Calculations on SiGeS4 (Pc) (2 + 2 superlattice) with HSE06 yield a volume of 23 Å³ per atom. With PBEsol, we obtain for C49 Si₂Ti a volume of 14 Å³ per atom. Measurements on Si2Ti (Fddd) find a volume of 14.14 Å³/atom (diffraction). With r²SCAN, we obtain for monoclinic Mo₃NbTi₂ (C2/m) a volume of 16 Å³ per atom. With PET-MAD-S 1.6 (machine-learned potential), we obtain for BaLaCuS3 (P21/m) a volume of 26 Å³ per atom. Calculations on SnSiO4 (I-4m2) with rigid-ion Morse (force field) yield a volume of 11 Å³ per atom. Calculations on tetragonal CdHgSe₂ (P4/mmm) (periodic 3/3 multilayer) with PBEsol yield a volume of 23 Å³ per atom. With HSE06, we obtain for Ni2GaSnAl (P2/c) (2 + 2 superlattice) a volume of 15 Å³ per atom. With WC, we obtain for cubic CaNaSb (F4̄3m) a volume of 33 Å³ per atom. Calculations on La2PdPtGa2N2 (P-4m2) (1 + 1 superlattice) with PBEsol yield a volume of 17 Å³ per atom. With PBEsol, we obtain for tetragonal GeNi₄Si (P4/mmm) a volume of 13 Å³ per atom. With HSEsol, we obtain for rhombohedral Ni₃RuTaTi (R3m) a volume of 13 Å³ per atom. Calculations on trigonal AgCdNaSSe (P3m1) (periodic 3/3 multilayer) with PET-OMAD-S (machine-learned potential) yield a volume of 22 Å³ per atom. With PBEsol, we obtain for FePtMn2Ni4 (Amm2) a volume of 12 Å³ per atom. Calculations on RbAlBiH (R3m) with PET-MAD-S 1.6+D3(BJ) (machine-learned potential) yield a volume of 28 Å³ per atom. With PBEsol, we obtain for tetragonal In₄PbSnSr₂Zn₂ (P4mm) (periodic 2/2 multilayer) a volume of 26 Å³ per atom. With r²SCAN, we obtain for tetragonal AuCuFePt (I4̄m2) a volume of 14 Å³ per atom. Calculations on hexagonal FeGe₂Ni (P6/mmm) (periodic 1/1 multilayer) with r²SCAN (remark: doubtful) yield a volume of 14 Å³ per atom. With PBEsol, we obtain for tetragonal GeNSr (P4/nmm) a volume of 18 Å³ per atom. With OFR2, we obtain for cubic Co₄SnU (F4̄3m) a volume of 13 Å³ per atom. With SevenNet-0 (machine-learned potential), we obtain for orthorhombic GeNTi₃ (Cmcm) a volume of 14 Å³ per atom. Calculations on monoclinic Cd₂Hg₂Mg₂S₄SeTe (Cm) (periodic 2/2 multilayer) with PET-OMat-S (machine-learned potential) yield a volume of 28 Å³ per atom. With r²SCAN, we obtain for tetragonal FeTa₂W (P4/mmm) a volume of 16 Å³ per atom. Calculations on trigonal NbPtSe₃Te (P3m1) with r2SCAN+D3(BJ) yield a volume of 23 Å³ per atom. With r2SCAN+rVV10, we obtain for monoclinic NiPt₂Zr₃ (P2₁/m) a volume of 18 Å³ per atom. With r²SCAN, we obtain for Ba2Sr2AgAuO4F2 (C2/m) (4 + 4 superlattice) a volume of 21 Å³ per atom. With r²SCAN, we obtain for monoclinic B₈CrW (P2/m) (periodic 1/1 multilayer) a volume of 8 Å³ per atom. With PET-OMat-S+D3(BJ) (machine-learned potential), we obtain for trigonal CdHgTe₂ (P3m1) (periodic 3/3 multilayer) a volume of 35 Å³ per atom. With PET-OMat-S (machine-learned potential), we obtain for tetragonal Co₂Ga₂Sc (I4/mmm) a volume of 15 Å³ per atom. With PBEsol, we obtain for monoclinic AlGa (C2/m) (periodic 4/4 multilayer) a volume of 18 Å³ per atom. With PET-MAD-S 1.6 (machine-learned potential), we obtain for tetragonal MoTi₈V (P4/m) (periodic 1/1 multilayer) a volume of 17 Å³ per atom. Calculations on orthorhombic KNbO₃ with SevenNet-l3i5 (machine-learned potential) yield a volume of 14 Å³ per atom. Measurements on KNbO3 (Amm2) find a volume of 12.94 Å³/atom (diffraction). With r2SCAN+rVV10, we obtain for orthorhombic BiNbO₄ (Cmc2₁) a volume of 14 Å³ per atom. Experiment gives BiNbO4 (P-1) a volume of 13.55 Å³/atom (diffraction).